rev-vdW-DF2 predicts that Si<sub>2</sub>C<sub>3</sub> (R3m) (at a pressure of 4 GPa) has an average volume per atom of 9.6 Å^3/atom.
r²SCAN gives Ba4CuAgAu2O8 (I4/mmm) (at 10 GPa) an average volume per atom of 15.8 Å^3/atom.
PET-OMat-S (machine-learned potential) predicts that V<sub>11</sub>Co (Immm) (-1.2% [001] uniaxial strain) has an average volume per atom of 13.1 Å^3/atom.
LDA gives Rb<sub>3</sub>NiH<sub>6</sub> (Fm-3m) an average volume per atom of 14.8 Å^3/atom.
GGA-PBEsol gives FeCo<sub>4</sub>Sn<sub>5</sub> (P4/mmm) an average volume per atom of 15.0 Å^3/atom.
r²SCAN predicts that ZrIrCuAl (P4/nmm) has an average volume per atom of 15.6 Å^3/atom.
r²SCAN predicts that ScRh2PtB (P4/mmm) has an average volume per atom of 14.1 Å^3/atom.
r²SCAN gives ZnGeN<sub>2</sub> (zinc germanium dinitride) (R3m) an average volume per atom of 11.6 Å^3/atom. Experiment gives ZnGeN2 (Pna21) a volume of 11.40 Å³/atom (diffraction).